Task: estimate the PBEsol result for Sr3SiO [Pnma] (+4.5% shear deformation between [010] and [001]).
Answer: strain energy per atom 5.471 meV/atom and stress in shear 1.547 GPa

Task: estimate the r²SCAN+rVV10 result for AuPO2 [Pm] (remark: doubtful: it includes the strain energy of another functional's geometry).
Answer: formation energy from the elements -1.26 eV/atom

Q: What does r²SCAN+D3(BJ) give for C6H2F2N2O [P212121]?
A: The density ρ is 1.759 g/cm3, the average distance from each atom to its closest neighbor is 1.253 Å and the lattice constant b is 6.911 Å.

Q: What does PBEsol give for Hf3CrAl2C2 [P3m1] (fixed Ti3CrAl2C2 cell)?
A: The DOS within ~0.2 eV of EF is 0.391 states/eV per atom.

Q: What does r²SCAN+D3(BJ) give for C4H6N6S3 [C2/c]?
A: The mh* (harmonic average over directions) is 2.011 mₑ.

Task: estimate the PBEsol+DMFT result for Pt4Mn5 [I4/mmm] (fixed Pt4Ni5 cell).
Answer: calculated band gap 0.00 eV

Q: What does HSE06 give for RbLaO2 [R-3m]?
A: The calculated Eg (direct) is 4.832 eV.

Task: estimate the PBEsol result for YCo [P63/mmc] (on the lattice of YRu).
Answer: DOS within ~0.2 eV of EF 0.618 states/eV per atom, ⟨vF⟩ 4.421 10⁵ m/s, spin polarization P close to the Fermi level -4.81 % and maximum site-projected spin moment 0.868 μB

Task: estimate the PBEsol result for NaGaTe2 [P-4m2] (-1% biaxial strain in the (001) plane).
Answer: average volume per atom 33.3 Å³/atom

Q: What does EAM (force field) give for Pt4Co2PdNi [Amm2]?
A: The average volume per atom is 13.4 Å³/atom.

Task: estimate the LDA result for AlCoAg14 [Cmmm] (remark: doubtful: it includes the strain energy of another functional's geometry).
Answer: formation energy from the elements 0.07 eV/atom

Q: What does PBEsol give for Ag6CdGa [P4/mmm] (fixed Ag6ZnGa cell)?
A: The calculated band gap is 0.00 eV.

Task: estimate the HSE06 result for Ga3AlN3P [R3m] (-0.5% biaxial strain parallel to (0001)).
Answer: calculated Eg (direct) 0.905 eV, strain energy per atom 0.799 meV/atom and average of the two in-plane principal stresses (tension taken as positive) -1.702 GPa

Q: What does r²SCAN+rVV10 give for Ca2Ni4AgP3 [P-4m2]?
A: The average volume per atom is 14.9 Å³/atom.

Task: estimate the rVV10 result for C3H3ClN2O3 [P21/m].
Answer: average volume per atom 11.2 Å³/atom

Q: What does MACE-MPA-0 (machine-learned potential) give for Cd3Hg2ZnSe6 [P3m1]?
A: The K0 is 41 GPa.

Q: What does MS-PBEl give for PdPt6 [R-3m] (remark: doubtful: it includes the strain energy of another functional's geometry)?
A: The formation energy from the elements is 0.10 eV/atom.

Q: What does PBEsol give for Rh3Cu5 [I-4m2]?
A: The calculated band gap is 0.00 eV.

Task: estimate the LAK result for SrZrN2 [I-42d].
Answer: electron effective mass 0.58 mₑ

Q: What does MACE-MPA-0 (machine-learned potential) give for Ni7Cu2 [C2/m]?
A: The formation energy from the elements is 0.03 eV/atom.

Q: What does PBEsol give for Zr2NiGeSi [C2/m]?
A: The formation energy from the elements is -0.96 eV/atom.

Task: estimate the MS2 result for VCo [P4/nmm] (remark: doubtful: it includes the strain energy of another functional's geometry).
Answer: formation energy from the elements -0.22 eV/atom

Q: What does LDA give for ordered CaIrSi0.75Ge0.25 [R3]?
A: The DOS within ~0.4 eV of EF is 0.560 states/eV per atom.

Task: estimate the WC result for Cu4MnSi2S7 [C2] (remark: doubtful: it includes the strain energy of another functional's geometry).
Answer: formation energy from the elements -0.52 eV/atom

Q: What does evGW@r²SCAN give for Ba4BiI5 [Immm] (remark: doubtful: the differences between the cells may be largely numerical noise or rounding)?
A: The calculated Eg (direct) is 2.781 eV.

Q: What does WC give for AuGeSb [F-43m] (+3% uniaxial deformation along [110], cell otherwise fixed)?
A: The DOS within ~0.2 eV of EF is 0.295 states/eV per atom and the ⟨vF⟩ is 7.832 10⁵ m/s.

Q: What does r²SCAN+rVV10 give for ordered Sr0.5Ca0.5Mn4As2 [P2/m] (remark: doubtful: it includes the strain energy of another functional's geometry)?
A: The formation energy from the elements is -0.42 eV/atom.

Experimentally, NbAs2 (C2/m) has a volume of 18.01 Å³/atom (295 K, diffraction).
Q: What does r2SCAN give for niobium diarsenide [Pa-3]?
A: The average volume per atom is 21.4 Å³/atom.

Q: What does r2SCAN give for ordered Ga0.2In0.8As0.2Sb0.8 [R3m] (+1.5% uniaxial deformation along [0001])?
A: The average volume per atom is 33.0 Å³/atom.

Q: What does PBEsol give for magnesium orthotitanate [Imma] ((010) plane strained biaxially by -2.4%, remaining dimensions unchanged)?
A: The calculated band gap is 3.38 eV.

Q: What does HSE06 give for NaAg2LaP2 [P-3m1]?
A: The calculated Eg (direct) is 1.431 eV.

Q: What does PBEsol give for PbSi5C3Ge3 [P3m1] (fixed SnSi5C3Ge3 cell) (remark: doubtful)?
A: The DOS within ~0.4 eV of EF is 0.291 states/eV per atom.